1. ScZr2ZnN in P4/mmm: DFT-r2SCAN density of states N(E) averaged over approximately E_F ± 0.2 eV 0.432 states/eV per atom
2. Al2SbAs in P-4m2, No. 115: WC mixing enthalpy with respect to F-43m AlAs and F-43m AlSb 31.32 meV atom⁻¹
3. intermetallic TaPd2Pt in P4/mmm, No. 123, using the VPd2Pt cell parameters: DFT-HSE06 (remark: without LO-TO splitting) maximum zone-center phonon frequency (no LO-TO splitting) 222 cm^-1
4. Au2SnGeBr6 in R-3, No. 148: MACE-MPA-0+D3(BJ) (machine-learned potential) lowest ω_opt(Γ) (< 0 if imaginary) 17.80 cm^-1
5. SnO2 in Pbca, +1% biaxial strain in the (001) plane: optPBE-vdW average volume per atom 11.6 Å³ per atom [observed: unstrained SnO2 (P42/mnm): volume 11.91 Å³/atom (diffraction)]
6. LaGaSi in I41md: DFT-PBEsol average volume per atom 21.6 Å³ per atom
7. intermetallic TiAg2In in Fm-3m, No. 225: LDA+SOC theoretical band gap 0.00 eV
8. TiSi3C4 in Pmm2, No. 25: DFT-PBEsol aggregate shear-wave velocity V_S 5.570 km s⁻¹, θ_D from the mean sound velocity 831.6 K
9. Sr2ZnTeO6 in C2/m: DFT-PBEsol static ε_r 18.5 [observed: static permittivity 14.1 (powder)]
10. TaMoVCrC2 in P4mm: HSEsol average volume per atom 11.1 Å³ per atom
11. CsVOBrCl3 in P1: DD-r2SCANH theoretical min. direct gap 3.619 eV
12. intermetallic AuAgIn3Sn in Pmm2, No. 25: DFT-PBEsol (remark: doubtful) mixing enthalpy with respect to P4/mmm AuAgIn4 and P4/mmm AuAgSn4 -4.547 meV atom⁻¹
13. BaSrZn2O4 (barium strontium zinc oxide) in Pmn2_1, No. 31: DFT-PBEsol enthalpy of formation -2.12 eV/atom
14. TiTaGe (titanium tantalum germanide) in I4/mmm, No. 139: MACE-MPA-0 (machine-learned potential) (remark: without LO-TO splitting) maximum zone-center phonon frequency (no LO-TO splitting) 247 cm^-1
15. TlInS (thallium indium sulfide) in Cmcm, No. 63, -0.8% isotropic strain within the (001) plane: DFT-r2SCAN average volume per atom 28.1 Å³ per atom
16. 1T-silicon ditelluride, uniaxial strain ∥ [11-20]: -1%: rVV10 (remark: without LO-TO splitting) maximum zone-center phonon frequency (no LO-TO splitting) 266 cm^-1